{"compound": "Cd3HgZnSTe4", "space_group": "Cm", "method": "DFT-PBEsol", "V/N [Å³ per atom]": 30.8}
{"compound": "InGa5BAs7", "space_group": "R3m", "system": "+3% uniaxial strain along [0001]", "method": "DFT (r2SCAN)", "V/N [Å³ per atom]": 22.7}
{"compound": "ZnSiN2", "space_group": "R3m", "method": "vdW-DF-cx", "V/N [Å³ per atom]": 10.5}
{"compound": "SnZnRhRu", "space_group": "F-43m, no. 216", "method": "HSEsol", "V/N [Å³ per atom]": 14.4}
{"compound": "Mg2B", "space_group": "P-3m1, no. 164", "method": "OFR2", "V/N [Å³ per atom]": 15.6}
{"compound": "CuTaHf", "space_group": "P4/nmm, no. 129", "method": "PET-MAD-S 1.6 (machine-learned potential)", "V/N [Å³ per atom]": 17.1}
{"compound": "CrTi2", "space_group": "Cmcm, no. 63", "system": "ε_biax = -0.5% in the (001) plane", "method": "DFT (r2SCAN)", "V/N [Å³ per atom]": 15.0}
{"compound": "ZnTl2Se4", "space_group": "I-4", "method": "DFT-PBEsol", "V/N [Å³ per atom]": 27.2}
{"compound": "TaPt5", "space_group": "Cmmm", "system": "at 8 GPa", "method": "DFT (r2SCAN)", "V/N [Å³ per atom]": 15.1}
{"compound": "Ag2CaSe2", "space_group": "P-3m1, no. 164", "method": "OFR2", "V/N [Å³ per atom]": 22.4}
{"compound": "Y2SbTe", "space_group": "R3m, no. 160", "method": "rSCAN", "V/N [Å³ per atom]": 30.0}
{"compound": "ordered Mg0.25Cd0.75Se0.5Te0.5", "space_group": "P3m1, no. 156", "system": "8 GPa", "method": "hybrid DFT (HSE06)", "V/N [Å³ per atom]": 27.6}
{"compound": "NbW3C2Si2", "space_group": "P3m1, no. 156", "method": "DFT-PBEsol", "V/N [Å³ per atom]": 12.9}
{"compound": "CuNiRuTa", "space_group": "I-4m2, no. 119", "method": "optB88-vdW", "V/N [Å³ per atom]": 13.7}
{"compound": "TiNb2C2", "space_group": "Immm", "method": "DFT-PBEsol", "V/N [Å³ per atom]": 12.6}
{"compound": "Al5ScN6", "space_group": "P-4m2, no. 115", "system": "ε_biax = -0.8% in the (110) plane", "method": "DFT-PBEsol", "V/N [Å³ per atom]": 11.0}
{"compound": "Mo5Al", "space_group": "Cmmm, no. 65", "method": "r2SCAN+SOC", "V/N [Å³ per atom]": 15.5}
{"compound": "Ti2Zr3Al", "space_group": "P4/mmm, no. 123", "method": "hybrid DFT (HSE06)", "V/N [Å³ per atom]": 20.0}
{"compound": "ordered Mg0.5Cd0.5Se0.5Te0.5", "space_group": "Cc, no. 9", "method": "DFT-PBEsol", "V/N [Å³ per atom]": 30.2}
{"compound": "2H-AlAgO2", "system": "+1% [0001] uniaxial strain", "method": "PBEsol+D3(BJ)", "V/N [Å³ per atom]": 10.8, "lab value": "unstrained AlAgO2 (P63/mmc): volume 11.09 Å³/atom (diffraction)"}
{"compound": "ordered Sn0.25Si0.75", "space_group": "R3m, no. 160", "method": "HISS", "V/N [Å³ per atom]": 23.2}
{"compound": "TaKO3", "space_group": "Pm-3m, no. 221", "system": "-2% [111] uniaxial strain", "method": "hybrid DFT (HSE06)", "V/N [Å³ per atom]": 12.6, "lab value": "unstrained TaKO3 (Pm-3m): volume 12.69 Å³/atom (298 K, diffraction)"}
{"compound": "Sn3Si2Ge4C3", "space_group": "Cm, no. 8", "method": "SevenNet-l3i5 (machine-learned potential)", "V/N [Å³ per atom]": 18.7}
{"compound": "SnVTi2", "space_group": "P4/mmm, no. 123", "method": "hybrid DFT (HSE06)", "V/N [Å³ per atom]": 16.7}
{"compound": "TiMgN2", "space_group": "R-3m, no. 166", "method": "DFT-PBEsol", "V/N [Å³ per atom]": 9.7}
{"compound": "Ga2CuAsS2", "space_group": "I-4m2, no. 119", "method": "N12", "V/N [Å³ per atom]": 19.7}
{"compound": "AuAg2MgBa", "space_group": "Imm2, no. 44", "method": "DFT (r2SCAN)", "V/N [Å³ per atom]": 24.9}
{"compound": "Nb2WTaP4", "space_group": "Fmm2, no. 42", "method": "vdW-DF2", "V/N [Å³ per atom]": 16.8}
{"compound": "CuAuBi3", "space_group": "P21/m", "method": "DFT (r2SCAN)", "V/N [Å³ per atom]": 25.7}
{"compound": "Ti6CN5", "space_group": "P-3m1, no. 164", "method": "DFT (r2SCAN)", "V/N [Å³ per atom]": 9.6}
{"compound": "ordered VMo0.75W0.25", "space_group": "Fmmm, no. 69", "method": "HSEsol", "V/N [Å³ per atom]": 14.0}
{"compound": "wurtzite MgTe", "space_group": "P63mc", "method": "r2SCAN+D3(BJ)", "V/N [Å³ per atom]": 33.2, "lab value": "volume 32.42 Å³/atom (diffraction)"}